Simulation summary

Q: What does PBEsol give for rhombohedral K3B6O10Cl (KBOC) in R3m?
A: The lattice constant a is 10.068 Å and the c-axis lattice parameter is 8.900 Å.
Experimentally, it has a = 10.062, c = 8.836 Å (X-ray diffraction).

Task: estimate the PBE result for Cs2SO4 in Pnma (remark: the highest polar mode's).
Answer: νTO(Γ) 1075 1/cm

Q: What does G0W0@PBE give for chalcopyrite silver aluminium diselenide in I-42d (on the r2SCAN structure)?
A: The calculated band gap Eg is 2.32 eV.
Measurements on it find a band gap of 2.55 eV (chalcopyrite).

Task: estimate the B3LYP result for antifluorite dipotassium monosulfide.
Answer: calculated lowest direct bandgap 3.72 eV

Task: estimate the vdW-DF2 result for orthorhombic diruthenium trisilicide.
Answer: mean atomic volume 15.0 Å³ per atom
When it is measured, the volume is 13.45 Å³/atom (diffraction).

Task: estimate the PBE0 result for barite (barium sulphate).
Answer: bulk modulus B0 54 GPa
In experiments on it, the bulk modulus is 52.9 GPa (barite, single crystal, 298 K, Reuss value from single-crystal elastic constants).

Task: estimate the BLYP result for B11 ZrAg in P4/nmm.
Answer: lattice constant a 3.554 Å and c-axis lattice parameter 6.743 Å
When it is measured, a = 3.471, c = 6.603 Å (B11).

Task: estimate the r²SCAN0 result for double perovskite barium magnesium tungstate (remark: the highest polar mode's).
Answer: νTO(Γ) 606 1/cm

Q: What does r²SCAN+rVV10 give for hexagonal ReB2 in P63/mmc?
A: The mean atomic volume is 9.0 Å³ per atom.
Experimentally, it has a volume of 9.08 Å³/atom (diffraction).

Task: estimate the AM05 result for monazite neodymium(III) phosphate.
Answer: bulk modulus B0 117 GPa
When NdPO4 (P21/c) is measured, the bulk modulus is 127 GPa (polycrystal).

Q: What does PBE give for defect chalcopyrite CdGa2S4 in I-4?
A: The mean atomic volume is 23.6 Å³ per atom.
Experimentally, CdGa2S4 (I-4) has a volume of 22.37 Å³/atom (diffraction).

Q: What does r2SCAN give for Ba3MgTa2O9 in P-3m1?
A: The heat of formation is -3.32 eV per atom.

Q: What does BEEF-vdW give for K2B4O7 in P-1?
A: The lattice constant a is 6.582 Å, the lattice constant b is 9.785 Å, the c-axis lattice parameter is 10.560 Å, the unit-cell parameter α is 89.15 °, the ∠(a, c) is 77.28 ° and the interaxial angle gamma is 78.93 °.

Task: estimate the revPBE+D3 result for KH3Se2O6 in Pbcn.
Answer: lattice constant a 15.979 Å, lattice constant b 6.284 Å and c-axis lattice parameter 6.448 Å

Task: estimate the r²SCAN with independent particles and HSE06's gap, where absorption reaches 1 per μm result for rock-salt RbF in Fm-3m (on the r2SCAN structure) (remark: by direct transitions alone, 0.15 eV above the indirect gap).
Answer: calculated optical bandgap 7.79 eV
Experimentally, it has a band gap of 10.4 eV.

Q: What does vdW-DF-cx give for hexagonal Zr5Pb3 in P6_3/mcm?
A: The lattice constant a is 8.559 Å and the c-axis lattice parameter is 5.802 Å.
As measured, it has a = 8.529, c = 5.852 Å (diffraction).

Task: estimate the G0W0 and the Wannier-Mott model, for the lowest exciton, which may be dark or indirect result for monoclinic TiS3 (titanium trisulphide) in P2_1/m (on the r2SCAN+rVV10 structure) (remark: with the binding by the Wannier–Mott model).
Answer: calculated optical bandgap 1.05 eV
In the lab, TiS3 (P21/m) shows a band gap of 0.9 eV (77 K, photocurrent spectroscopy).

Q: What does r²SCAN0 give for zeta-Fe2N-type vanadium hemicarbide?
A: The mean atomic volume is 10.5 Å³ per atom.
When V2C (Pbcn) is measured, the volume is 10.99 Å³/atom (diffraction).

Q: What does optB88-vdW give for rhombohedral antimony(III) iodide?
A: The mean atomic volume is 41.8 Å³ per atom.
When it is measured, the volume is 42.20 Å³/atom (diffraction).

Q: What does r²SCANh give for wurtzite BeO in P63mc (remark: the highest of several in any direction)?
A: The Γ-point LO phonon wavenumber is 1126 1/cm.
Experimentally, it has a zone-centre LO phonon of 1095 cm⁻¹ (wurtzite, single crystal, E1).

Q: What does PBE give for Heusler LiPd2Ge in Fm-3m?
A: The longitudinal velocity of sound is 4.34 km/s, the transverse speed of sound is 1.88 km/s and the Debye temperature is 246 K.
As measured, it has a Debye temperature of 244 K (from the heat capacity's T³ term, on a polycrystal).

Q: What does RPBE give for tetragonal HoVO4 (holmium vanadate) in I4_1/amd?
A: The mean atomic volume is 13.8 Å³ per atom.
Measurements on it find a volume of 13.30 Å³/atom (diffraction).

Task: estimate the OFR2 result for ZnSe (zinc monoselenide).
Answer: mean atomic volume 22.3 Å³ per atom
Experimentally, it has a volume of 22.76 Å³/atom (diffraction).

Q: What does BEEF-vdW give for thenardite-type cadmium orthosilicate?
A: The heat of formation is -1.86 eV per atom.